First-principles data

Crystal & Symmetry & System & Functional & Remark & Result & measured \\
\hline
MoRuRhCo & Pm & neutral vacancy on the ruthenium sublattice (next to 2 Co, 4 Mo, 4 Rh and 2 Ru), periodic cell with 32 atoms & vdW-DF2 & - & density of states within about 0.4 eV of the Fermi level 0.893 states/eV per atom & - \\
ZrIrSi(100) surface & Pnma & 13.0 Å thick & r2SCAN & - & surface energy 2.62 J/m2 & - \\
lanthanum cuprate & Cmce & - & r2SCAN & - & lattice constant a 5.314 Å; lattice constant b 13.16 Å; lattice constant c 5.451 Å & a = 5.351 Å (295 K, powder XRD, on the paper's own axes) \\
ordered Cd$_{0.75}$Zn$_{0.25}$Te & Cm & - & HSEsol & - & mean electron effective mass 0.10 m_e & - \\
rubidium copper trifluoride & I4/mcm & - & r2SCAN & - & computed band gap 0.00 eV & - \\
CaAu2In2 & - & (100) film, about 9 Å thick (on the ordered crystal's own axes) & HSE12 & - & computed band gap 0.00 eV & - \\
Ru$_{15}$Rh & Amm2 & - & HSE06 & - & density of states within about 0.4 eV of the Fermi level 0.658 states/eV per atom & - \\
Mg14ZrAl & Amm2 & - & PBEsol & - & lattice constant a 10.15 Å; lattice constant b 6.146 Å; lattice constant c 11.16 Å & - \\
K$_{2}$Pd$_{3}$Te$_{4}$ & Fmmm & - & mTASK & - & mean electron effective mass 0.65 m_e & - \\
CaYAuGe & F$\bar{4}$3m & - & r2SCAN & - & density of states within about 0.2 eV of the Fermi level 0.281 states/eV per atom; mean Fermi velocity 4.781 10⁵ m/s & - \\
nickel selenide(0001) surface & P6$_{3}$/m & 5.6 Å thick & r2SCAN & - & surface energy 0.49 J/m2 & - \\
KAgSe(100) surface & P4/nmm & 8.9 Å thick & MACE-MPA-0+D3(BJ) (machine-learned potential) & - & surface energy 0.58 J/m2 & - \\
PtSnSe & Pca2$_{1}$ & - & optB88-vdW & - & hole mass (harmonic mean over directions) 0.390 m_e & - \\
germanium phosphide & R3m & nanosheet, N = 4 layers & BEEF-vdW & doubtful & ionization energy 5.09 eV & - \\
Co3NiAs3S5 & R3 & neutral As vacancy, 24-atom cell & WC & - & density of states within about 0.4 eV of the Fermi level 0.482 states/eV per atom; spin polarisation near the Fermi level 7.53 %; net spin moment of the cell 1.946 μB; largest spin moment on one atom 0.778 μB & - \\
Ba$_{2}$Ag$_{4}$SbAs$_{3}$ & C222 & lead incorporated on the arsenic sublattice (5-fold site), substitution level 1/9 & r2SCAN & doubtful: it includes the strain energy of another functional's geometry & substitution energy 1.16 eV & - \\
AlPSiS & - & neutral antisite sulfur on the phosphorus sublattice in a sheet, periodic cell with 48 atoms & HSE06 & doubtful: the cell's symmetry or starting geometry may have kept it from a lower structure & electron affinity 4.29 eV & - \\
Ge$_{2}$HfTiO$_{6}$(11$\bar{2}$0) surface & R3m & 11.2 Å thick & HSE06 & - & electron affinity 2.37 eV & - \\
LaTi$_{2}$O$_{6}$ & I$\bar{4}$2m & - & LDA+U & - & volume 12.6 Å³/atom & - \\
WIrCo$_{2}$ & Cmcm & - & mBEEF & - & net magnetic moment 0.43 μB/atom & - \\
Cu$_{7}$Al$_{6}$(10$\bar{1}$1) surface & R$\bar{3}$m & 12.4 Å thick & r2SCAN & - & work function 4.55 eV & - \\
MnPd4Zn3 & Pmmm & - & HISS & - & net magnetic moment 0.61 μB/atom & - \\
CeCoGeH & - & (100) film, about 10 Å thick, with La for the outermost Ce & HSE06 & - & density of states within about 0.2 eV of the Fermi level 0.252 states/eV per atom & - \\
LuSF & R$\bar{3}$m & - & PBEsol & - & computed band gap 2.14 eV & - \\